Computed values

crystal	symmetry	case	method	cell volume per atom [Å^3/atom]	experiment
Al4PBiSb2	P-4m2	-	HSE06	27.5	-
pyrite-type SiO2	-	at p = 3 GPa	r²SCAN	7.2	SiO2 (P3221) at ambient pressure: volume 12.57 Å³/atom (diffraction)
Al6Si5	No. 167	(0001) plane strained biaxially by -1.6%	HSE06	18.7	-
Ce4Mn4SiGe3	I4mm	at 10 GPa	r²SCAN	17.4	-